Simulation summary

Calculations on rock-salt LaTe (Fm$\bar{3}$m) with LAK yield an elastic stiffness constant C$_{33}$ of 127 GPa, an elastic stiffness constant C$_{44}$ of 8.9 GPa and an elastic stiffness constant C$_{66}$ of 8.9 GPa.
With revPBE+D3, we obtain for delta-NbN an elastic stiffness constant C$_{33}$ of 771 GPa, an elastic stiffness constant C$_{44}$ of 75.1 GPa and an elastic stiffness constant C$_{66}$ of 75.1 GPa. Measurements on it find a C44 of 117 GPa (295 K, neutron scattering).
Calculations on Ca$_{3}$Fe$_{2}$Si$_{3}$O$_{12}$ garnet with DFT (PBEsol) yield an elastic stiffness constant C$_{33}$ of 262 GPa, an elastic stiffness constant C$_{44}$ of 75.1 GPa and an elastic stiffness constant C$_{66}$ of 75.1 GPa. When it is measured, the C44 is 85 GPa (andradite, garnet, single crystal, 298 K, 96 mol% andradite).
With vdW-DF2, we obtain for chalcopyrite ZnGeP2 (I-42d) an elastic stiffness constant C$_{33}$ of 98.6 GPa, an elastic stiffness constant C$_{44}$ of 54.4 GPa and an elastic stiffness constant C$_{66}$ of 53.0 GPa.
Calculations on chalcopyrite ZnSiP$_{2}$ with r2SCAN meta-GGA yield an elastic stiffness constant C$_{33}$ of 148 GPa, an elastic stiffness constant C$_{44}$ of 77.6 GPa and an elastic stiffness constant C$_{66}$ of 75.2 GPa.
With RPBE, we obtain for L12 Cu$_{3}$Au an elastic stiffness constant C$_{33}$ of 156 GPa, an elastic stiffness constant C$_{44}$ of 59.1 GPa and an elastic stiffness constant C$_{66}$ of 59.1 GPa. In experiments on it, the C44 is 66.3 GPa (fcc, single crystal, ordered).
Calculations on monoclinic EuPO$_{4}$ with B3LYP yield an elastic stiffness constant C$_{33}$ of 169 GPa, an elastic stiffness constant C$_{44}$ of 56.8 GPa and an elastic stiffness constant C$_{66}$ of 52.4 GPa.
With revPBE, we obtain for wurtzite BeO (P63mc) an elastic stiffness constant C$_{33}$ of 443 GPa, an elastic stiffness constant C$_{44}$ of 134 GPa and an elastic stiffness constant C$_{66}$ of 151 GPa. Experimentally, it has a C33 of 494 GPa (bromellite), a C44 of 153 GPa (bromellite) and a C66 of 167 GPa (hexagonal).
Calculations on cubic Laves phase LaAl2 (Fd-3m) with revPBE yield an elastic stiffness constant C$_{33}$ of 134 GPa, an elastic stiffness constant C$_{44}$ of 40.8 GPa and an elastic stiffness constant C$_{66}$ of 40.8 GPa.
With DFT (PBE), we obtain for α-Mg$_{3}$Bi$_{2}$ an elastic stiffness constant C$_{33}$ of 66.4 GPa, an elastic stiffness constant C$_{44}$ of 12.4 GPa and an elastic stiffness constant C$_{66}$ of 14.0 GPa.
With r²SCAN0, we obtain for ThMn12-type TiBe$_{12}$ an elastic stiffness constant C$_{33}$ of 357 GPa, an elastic stiffness constant C$_{44}$ of 150 GPa and an elastic stiffness constant C$_{66}$ of 128 GPa.
Calculations on Li (Im$\bar{3}$m) with r2SCAN meta-GGA yield an elastic stiffness constant C$_{33}$ of 14.6 GPa, an elastic stiffness constant C$_{44}$ of 11.7 GPa and an elastic stiffness constant C$_{66}$ of 11.7 GPa. As measured, Li (Im-3m) has a C44 of 8.8 GPa (300 K).
Calculations on layered perovskite Sr$_{2}$RuO$_{4}$ (I4/mmm) with HSE06+D3 yield an elastic stiffness constant C$_{33}$ of 285 GPa, an elastic stiffness constant C$_{44}$ of 64.5 GPa and an elastic stiffness constant C$_{66}$ of 62.3 GPa. Experiment gives it a C33 of 257.2 GPa (tetragonal layered perovskite, single crystal, 4 K, resonant ultrasound spectroscopy), a C44 of 65.7 GPa (300 K, resonant ultrasound spectroscopy) and a C66 of 61.2 GPa (300 K, resonant ultrasound spectroscopy).
With r²SCAN+D3, we obtain for TmZn (Pm$\bar{3}$m) an elastic stiffness constant C$_{33}$ of 112 GPa, an elastic stiffness constant C$_{44}$ of 59.4 GPa and an elastic stiffness constant C$_{66}$ of 59.4 GPa. Measurements on it find a C44 of 52.2 GPa (300 K).
With LAK, we obtain for CTGS (Ca$_{3}$Ga$_{3}$TaSi$_{2}$O$_{14}$) an elastic stiffness constant C$_{33}$ of 225 GPa, an elastic stiffness constant C$_{44}$ of 24.8 GPa and an elastic stiffness constant C$_{66}$ of 39.7 GPa. Experiment gives Ca3Ga3TaSi2O14 (P321) a C33 of 218.3 GPa (4.2 K, ultrasonic pulse-echo), a C44 of 39.02 GPa (4.2 K, ultrasonic pulse-echo) and a C66 of 38.3 GPa (4.2 K, ultrasonic pulse-echo).
Calculations on B2 TiCo with r²SCAN+D3 yield an elastic stiffness constant C$_{33}$ of 287 GPa, an elastic stiffness constant C$_{44}$ of 94.0 GPa and an elastic stiffness constant C$_{66}$ of 94.0 GPa. As measured, it has a C44 of 68 GPa (rectangular parallelepiped resonance).
Calculations on AlTi4N3 (P63/mmc) with PBE0 yield an elastic stiffness constant C$_{33}$ of 406 GPa, an elastic stiffness constant C$_{44}$ of 175 GPa and an elastic stiffness constant C$_{66}$ of 160 GPa.
Calculations on cubic CdSe (F$\bar{4}$3m) with LAK yield an elastic stiffness constant C$_{33}$ of 61.2 GPa, an elastic stiffness constant C$_{44}$ of 20.9 GPa and an elastic stiffness constant C$_{66}$ of 20.9 GPa.
With r²SCAN+D4, we obtain for rock-salt EuS an elastic stiffness constant C$_{33}$ of 147 GPa, an elastic stiffness constant C$_{44}$ of 30.1 GPa and an elastic stiffness constant C$_{66}$ of 30.1 GPa. Experiment gives it a C44 of 27 GPa (ultrasonic velocity).
With BLYP, we obtain for hexagonal NiS an elastic stiffness constant C$_{33}$ of 149 GPa, an elastic stiffness constant C$_{44}$ of 6.0 GPa and an elastic stiffness constant C$_{66}$ of 27.7 GPa.
Calculations on NaAl$_{11}$O$_{17}$ (P6$_{3}$/mmc) with BEEF-vdW yield an elastic stiffness constant C$_{33}$ of 253 GPa, an elastic stiffness constant C$_{44}$ of 38.1 GPa and an elastic stiffness constant C$_{66}$ of 93.0 GPa. Experiment gives it a C33 of 245 GPa (beta alumina, single crystal, inelastic neutron scattering), a C44 of 50 GPa (beta alumina, single crystal, inelastic neutron scattering) and a C66 of 108 GPa (beta alumina, single crystal, optical interferometry).
With revPBE+D3, we obtain for cubic Laves phase CeAl$_{2}$ an elastic stiffness constant C$_{33}$ of 176 GPa, an elastic stiffness constant C$_{44}$ of 44.3 GPa and an elastic stiffness constant C$_{66}$ of 44.3 GPa.
Calculations on Co$_{3}$Al$_{2}$Si$_{3}$O$_{12}$ garnet with r²SCAN+rVV10 yield an elastic stiffness constant C$_{33}$ of 327 GPa, an elastic stiffness constant C$_{44}$ of 95.1 GPa and an elastic stiffness constant C$_{66}$ of 95.1 GPa.
Calculations on MgO (Fm$\bar{3}$m) with BEEF-vdW yield an elastic stiffness constant C$_{33}$ of 264 GPa, an elastic stiffness constant C$_{44}$ of 144 GPa and an elastic stiffness constant C$_{66}$ of 144 GPa. When MgO (Fm-3m) is measured, the C44 is 148 GPa (single crystal, 293 K, ultrasonic).
Calculations on fcc Cu with vdW-DF3-opt2 yield an elastic stiffness constant C$_{33}$ of 187 GPa, an elastic stiffness constant C$_{44}$ of 81.2 GPa and an elastic stiffness constant C$_{66}$ of 81.2 GPa. As measured, it has a C44 of 75.4 GPa (cubic, single crystal, 298 K) and a C66 of 75.2 GPa (single crystal).
Calculations on B1 KBr with r²SCAN0 yield an elastic stiffness constant C$_{33}$ of 38.9 GPa, an elastic stiffness constant C$_{44}$ of 5.4 GPa and an elastic stiffness constant C$_{66}$ of 5.4 GPa. As measured, it has a C44 of 5.1 GPa (rock-salt, single crystal, 293 K).
Calculations on gray As (R$\bar{3}$m) with SCAN yield an elastic stiffness constant C$_{33}$ of 20.8 GPa, an elastic stiffness constant C$_{44}$ of 35.8 GPa and an elastic stiffness constant C$_{66}$ of 46.8 GPa. Experiment gives As (R-3m) a C33 of 58.7 GPa (trigonal, single crystal, 298 K), a C44 of 22.5 GPa (trigonal, single crystal, 298 K) and a C66 of 50 GPa (single crystal, ultrasonic pulse echo).
Calculations on Lu (P6$_{3}$/mmc) with rVV10 yield an elastic stiffness constant C$_{33}$ of 101 GPa, an elastic stiffness constant C$_{44}$ of 31.7 GPa and an elastic stiffness constant C$_{66}$ of 32.4 GPa. When it is measured, the C33 is 81.83 GPa (hcp, single crystal, 198 K), the C44 is 27.34 GPa (hcp, single crystal, 198 K) and the C66 is 29.12 GPa (hcp, single crystal, 77.2 K).
Calculations on C15 ZrCr$_{2}$ (Fd$\bar{3}$m) with BLYP yield an elastic stiffness constant C$_{33}$ of 219 GPa, an elastic stiffness constant C$_{44}$ of 45.4 GPa and an elastic stiffness constant C$_{66}$ of 45.4 GPa.
Calculations on Pd (Fm$\bar{3}$m) with rVV10 yield an elastic stiffness constant C$_{33}$ of 188 GPa, an elastic stiffness constant C$_{44}$ of 69.8 GPa and an elastic stiffness constant C$_{66}$ of 69.8 GPa. Experimentally, it has a C44 of 71 GPa (single crystal).
With r2SCAN meta-GGA, we obtain for Be$_{2}$SiO$_{4}$ (R$\bar{3}$) an elastic stiffness constant C$_{33}$ of 403 GPa, an elastic stiffness constant C$_{44}$ of 91.6 GPa and an elastic stiffness constant C$_{66}$ of 96.8 GPa. In the lab, it shows a C33 of 391 GPa (phenacite, single crystal, 298 K) and a C44 of 91.4 GPa.
Calculations on Ba$_{4}$Ru$_{3}$O$_{10}$ (Cmce) with PBE+D3 yield an elastic stiffness constant C$_{33}$ of 152 GPa, an elastic stiffness constant C$_{44}$ of 47.9 GPa and an elastic stiffness constant C$_{66}$ of 39.9 GPa.